DFT results

We ran MS2 on a 2D form of CdCl2-type Cl2Co (1 layer) and found that its net magnetization is 1.00 μ_B/atom.

When Fe6Ge4Li in R-3m, rhombohedral is calculated with DFT-LDA, the net magnetization is 0.81 μ_B/atom.

When a (010)-oriented surface of Cl4MnNa2 in Pbam, orthorhombic (17.6 Å film) is calculated with r2SCAN meta-GGA, the net magnetization is 0.71 μ_B/atom.

When TiNbO4 in I-4m2 is calculated with GGA-PBE, the net magnetization is 0.10 μ_B/atom.

When the (100) surface of TiAu2 in I4/mmm (6.8 Å film) is calculated with GGA-PBEsol, the net magnetization is 0.21 μ_B/atom.

We ran GGA-PBEsol on B2 BeCo and found that its net magnetization is 0.17 μ_B/atom.

When a (110)-oriented surface of AlCo2Rh in Pmmm, orthorhombic (4.2 Å film) is calculated with GGA-PBEsol, the net magnetization is 0.90 μ_B/atom.

We ran vdW-DF-cx on a (010)-oriented surface of BFeNi in Ima2, orthorhombic (5.0 Å film) and found that its net magnetization is 0.84 μ_B/atom.

We ran BLYP on a (001)-oriented surface of CoPd in C2/m, monoclinic (8.7 Å film) and found that its net magnetization is 1.11 μ_B/atom.

We ran r2SCAN meta-GGA on a (0001) surface slab of Co2Fe3 (about 8 Å thick ({111} on the underlying cubic axes), with Mn for the outermost Co) and found that its net magnetization is 2.92 μ_B/atom.

When BaSrNiWO6 in F-43m is calculated with PBEsol+U, the net magnetization is 0.20 μ_B/atom.

We ran DFT-LDA on a (010) surface slab of HfO4V (about 13 Å thick ({110} on the underlying tetragonal axes), with S for the outermost O) and found that its net magnetization is 0.16 μ_B/atom.

We ran GGA-PBE on Mg3Tm in Pm-3m and found that its net magnetization is 0.31 μ_B/atom.

We ran GGA-PBE on MnFeCo2B2 in Fmm2 and found that its net magnetization is 0.80 μ_B/atom.

When CuFe3 in Pm-3m, cubic is calculated with GGA-PBE, the net magnetization is 1.50 μ_B/atom.

When a (100)-oriented surface of Co2FeNi2 in C2/m, monoclinic (3.5 Å film) is calculated with GGA-PBE, the net magnetization is 1.58 μ_B/atom.

We ran DFT-LDA on TiCoGe in P-62m and found that its net magnetization is 0.00 μ_B/atom.

We ran GGA-PBE on the (110) surface of RuFe in Pm-3m (4.2 Å film) and found that its net magnetization is 1.37 μ_B/atom.

When a (10-10)-oriented surface of NiAs-type CrTe in P63/mmc, hexagonal (3.5 Å film) is calculated with GGA-PBEsol, the net magnetization is 1.97 μ_B/atom.

We ran r2SCAN meta-GGA on a (110)-oriented surface of Co4Rh in I4/m, tetragonal (11.9 Å film) and found that its net magnetization is 1.71 μ_B/atom.

We ran rev-vdW-DF2 on a 2D form of AsMn2PS6 in Cm, monoclinic (1 layer) and found that its net magnetization is 0.40 μ_B/atom.

When the (101) surface of FeGe2 in I4/mcm (3.7 Å film) is calculated with GGA-PBE (remark: not the ground state), the net magnetization is 0.60 μ_B/atom.

We ran rev-vdW-DF2 on a sheet of FePS3 in C2/m (2 layers) and found that its net magnetization is 0.72 μ_B/atom.

When CsCrS2 in R-3m is calculated with GGA-PBEsol, the net magnetization is 0.75 μ_B/atom.

Experimentally, Fe3Sn (P63/mmc) has a net moment of 1.7 μB/atom (at 2 K, by SQUID magnetometry, on a single crystal). When Fe3Sn in P63/mmc, hexagonal is calculated with GGA-PBEsol, the net magnetization is 1.64 μ_B/atom.

We ran PBE0 on a sheet of tolbachite (CuCl2) in C2/m (4 layers) and found that its net magnetization is 0.33 μ_B/atom.

In experiments on MnPtSb (F-43m), the saturation moment per atom is 1.32 μB (C1b). When MnPtSb in F-43m, cubic is calculated with GGA-PBEsol, the net magnetization is 1.36 μ_B/atom.

We ran r2SCAN meta-GGA on the (110) surface of EuSrO2 in P4/mmm (7.7 Å film) and found that its net magnetization is 1.75 μ_B/atom.

We ran DFT-LDA on HfO6RuSr2 in P4/mmm, tetragonal and found that its net magnetization is 0.00 μ_B/atom.

When AlCo2Fe3 in P4/mmm, tetragonal is calculated with GGA-PBEsol, the net magnetization is 1.64 μ_B/atom.

When AsBiMn2 in P-6m2, hexagonal is calculated with GGA-PBEsol, the net magnetization is 1.46 μ_B/atom.

We ran GGA-PBE on O4TaV in Pmn21, orthorhombic and found that its net magnetization is 0.33 μ_B/atom.